Calculated properties

formula, space group, system, functional, remark, result, lab value
monoclinic Sn2ZnSr, P2_1/m, -, WC, -, "D(E) averaged from about 0.2 eV below to about 0.2 eV above EF 0.244 states/eV per atom; Voigt–Reuss–Hill shear modulus 23.64 GPa; E_VRH 60.72 GPa; Hill-averaged Poisson ratio 0.284; speed of sound (longitudinal, polycrystalline) 3.607 km/s; polycrystalline shear wave velocity 1.980 km/s", -
Mg3Y3AuCu2, P-62m, "(10-10) surface, 6.4 Å film", HSE06, -, workfunction 2.91 eV, -
chalcopyrite MgSiP2, I-42d, "Re substitutional on Si, 1 in 8", r2SCAN, -, M_tot per cell 0.997 Bohr magnetons; maximum spin magnetic moment on a single atom 0.630 Bohr magnetons, -
tetragonal Al4Ni3Rh, P4/mmm, "Pt substitutional on Rh, 1 in 4", r2SCAN, -, D(E) averaged from about 0.4 eV below to about 0.4 eV above EF 0.412 states/eV per atom, -
Ti2Ta, -, "(10-11) film, about 9 Å thick", HSE06, -, calculated energy gap 0.00 eV, -
monoclinic ZrY2O5, C2/c, "neutral Zr vacancy, 32-atom cell", r2SCAN+D3(BJ)-ATM, "doubtful: the cell, or its vacuum, may be too small for this result", M_tot per cell 2 Bohr magnetons; maximum spin magnetic moment on a single atom 0.714 Bohr magnetons, -
Cu2InGaTe4, I-42m, "Si substituting for Ga, 1 in 4", HSE06, -, calculated maximum bandgap in the neighbourhood of the Fermi energy 0.583 eV; calculated HOMO-LUMO gap 0.000 eV, "Cu2InGaTe4 (alloy, I-42d): band gap 1.27 eV (film, optical absorption)"
orthorhombic Al6CoRh2Ru3, Immm, "(001) surface plane, 18.8 Å film", r2SCAN+rVV10, -, calculated energy gap 0.00 eV, -
tetragonal Ag2BeSiSe4, I-4, -, SevenNet-l3i5 (machine-learned potential), -, incompressibility 54 GPa, -
Hf2PtS3Se3, -, "neutral S vacancy (site 2 of 3) in a sheet, 27-atom cell, from the pure elements", TM, doubtful: it includes the strain energy of another functional's geometry, formation enthalpy 2.09 eV, -
rhombohedral RuLa2Si, R3m, -, PBEsol, -, second-order elastic constant C44 5.29 GPa, -
trigonal Cu2BaGeS4, P3_121, "As substitutional on S (site 1 of 2), 1 in 36", PBEsol, doubtful, M_tot per cell 0.500 Bohr magnetons; maximum spin magnetic moment on a single atom 0.113 Bohr magnetons, -